Simulation summary

Nb2W2Mo (Cm), biaxially strained by +3% in the (001) plane; PET-OMat-S (machine-learned potential); elastic strain energy: 27.62 meV per atom; average in-plane stress (σxx + σyy)/2 (tensile > 0): 9.032 GPa
CsRbCl2 (P4/mmm); PBE; lattice constant a: 4.103 Å; cell length c: 8.221 Å; ρ: 3.471 g cm⁻³; average nearest-neighbour interatomic distance: 3.532 Å; shortest bond length from Cl to its first coordination sphere: 3.508 Å; longest Cl bond length in the first coordination shell: 4.276 Å
Al3B4N7 (Cm), at 8 GPa; rVV10 (remark: doubtful: the cell isn't fully relaxed); electron effective mass: 0.58 mₑ
HfTi2NbSi8 (Amm2); PET-OMAD-S (machine-learned potential); volume per atom: 15 Å^3/atom
HfZrTi2O8 (C222), -1% biaxial strain in the (100) plane; PBE; elastic strain energy: 1.726 meV per atom; average in-plane stress (σxx + σyy)/2 (tensile > 0): -1.947 GPa
Ni6MgAlC2 (P4/mmm); PBE; lattice constant a: 3.792 Å; cell length c: 7.611 Å; ρ: 6.486 g cm⁻³; average nearest-neighbour interatomic distance: 2.043 Å; shortest bond length from Al to its first coordination sphere: 2.583 Å; longest Al bond length in the first coordination shell: 2.681 Å
CsKMnF4 (P4/mmm); PBE+U; volume per atom: 19 Å^3/atom
SnPbBr4 (P2/m); PBE0; calculated smallest direct gap: 3.641 eV
Hf3Nb2O10 (I4/mmm), biaxially strained by -1.2% in the (001) plane; PBEsol; elastic strain energy: 6.469 meV per atom; average in-plane stress (σxx + σyy)/2 (tensile > 0): -7.794 GPa
MnPd5Ni6 (P4/mmm); WC; DOS within ~0.4 eV of EF: 1.443 states/eV per atom; DOS spin polarization near EF: -36.79 %; max. atomic spin moment ms: 3.185 μ_B
1T-TiSe2, at 3 GPa; MS2; DOS within ~0.2 eV of EF: 0.252 states/eV per atom; average Fermi velocity: 3.763 10⁵ m/s
Cs2SnBr3I3 (R3m), biaxially strained by +2% in the (11-20) plane; r2SCAN; lattice constant a: 8.270 Å; cell length c: 20.05 Å; ρ: 4.281 g cm⁻³; average nearest-neighbour interatomic distance: 3.030 Å; shortest bond length from Br to its first coordination sphere: 2.640 Å; longest Br bond length in the first coordination shell: 2.647 Å
Sr2Si (Fm-3m), in the Ca2Si lattice; PBE; bulk modulus: 57 GPa
orthorhombic ZnGeN2 (Pna21); CHGNet 0.3.0 (machine-learned potential); volume per atom: 12 Å^3/atom; vs measured: volume 11.40 Å³/atom (diffraction)
Ti2CS2 (I4/mmm), at 6 GPa; PBE+D3(BJ); lattice constant a: 4.026 Å; cell length c: 9.195 Å; ρ: 3.829 g cm⁻³; average nearest-neighbour interatomic distance: 2.209 Å
Hf3TiS8 (I-42m), at 3 GPa; PBEsol; lattice constant a: 6.045 Å; cell length c: 12.51 Å; ρ: 6.099 g cm⁻³; average nearest-neighbour interatomic distance: 2.411 Å; shortest bond length from Hf to its first coordination sphere: 2.473 Å; longest Hf bond length in the first coordination shell: 2.621 Å
griceite (LiF), +1% strain along the [001] axis, no transverse cell relaxation; PBE; total (electronic + ionic) dielectric constant: 11; vs measured: unstrained LiF (Fm-3m): static permittivity 9 (298 K)
NbW3O8 (Cmmm), +4.5% [001] uniaxial strain; PET-OMAD-S (machine-learned potential) (remark: doubtful: the cells may differ in a second way, such as a distortion that only some of them made, so their differences needn't come from the stated change); elastic strain energy: 42.36 meV per atom; uniaxial stress (+ tensile, − compressive): 12.82 GPa
Zr3SSe2Te3, 2D form; rev-vdW-DF2 (remark: doubtful); electron work function: 5.2 eV
PbSnO2 (P4/nmm), biaxially strained by +0.8% in the (001) plane; PBE+D3(BJ); volume per atom: 19 Å^3/atom
Ti4AlC2Sn (P-6m2), +6.75% shear deformation between [11-20] and [0001]; LAK; calculated E_gap: 0.0 eV
InGaAs2 (Cm), biaxially strained by -3% in the (001) plane; PBEsol; lattice constant a: 17.52 Å; unit-cell parameter b: 4.027 Å; cell length c: 8.502 Å; ρ: 5.701 g cm⁻³; average nearest-neighbour interatomic distance: 2.468 Å; shortest bond length from In to its first coordination sphere: 2.560 Å
HfCoSi2 (Pmma); SevenNet-l3i5 (machine-learned potential); Voigt–Reuss–Hill shear modulus: 62.63 GPa; aggregate Young's modulus Y (VRH): 164.8 GPa; Poisson's ratio (Hill): 0.316; polycrystalline P-wave velocity: 5.361 km/s; polycrystalline shear wave velocity: 2.782 km/s; ΘD (elastic): 375.4 K
AlSe, 2D form, uniaxial strain of +1.5% parallel to the shortest primitive vector; CHGNet 0.3.0+D3(BJ) (machine-learned potential); elastic strain energy: 0.870 meV per atom; 2D uniaxial stress σ (positive in tension): 0.441 N/m
CdPbO2, sheet; PBE+D3 (remark: doubtful); conduction band minimum below the vacuum level: 2.4 eV
Al3InN2As2 (P3m1), P3m1 order with 6% unlike pairs; HSE06 (remark: doubtful: the step to a band edge, which was taken from another method's bands, may not hold here); calculated E_gap: 0.0 eV
CaRhO3 (Cmcm); LDA; DOS within ~0.2 eV of EF: 0.707 states/eV per atom; DOS spin polarization near EF: -10.20 %; max. atomic spin moment ms: 0.332 μ_B
SnSi4C5 (R3m); PBEsol; electron effective mass: 0.30 mₑ
Na3WN3 (Cc), biaxially strained by +1.5% in the (010) plane, cell otherwise fixed; PBE; average nearest-neighbour interatomic distance: 2.117 Å; shortest bond length from Na to its first coordination sphere: 2.389 Å; longest Na bond length in the first coordination shell: 2.894 Å
fluorite-type PtSn2 (Fm-3m); MACE-MPA-0 (machine-learned potential); polycrystalline P-wave velocity: 3.364 km/s; polycrystalline shear wave velocity: 1.525 km/s; ΘD (elastic): 178.6 K
SrPbTi2O6 (Fm-3m), +2% biaxial strain in the (001) plane, other dimensions held; PBEsol; average nearest-neighbour interatomic distance: 2.139 Å; shortest bond length from O to its first coordination sphere: 1.956 Å; longest O bond length in the first coordination shell: 1.995 Å
Cs2SnGeI6 (P4/m), -3% strain along the [001] axis, no transverse cell relaxation; PBE; calculated E_gap: 0.4 eV; vs measured: Cs2SnGeI6 (alloy, R3m): band gap 1.5 eV (film, optical absorption)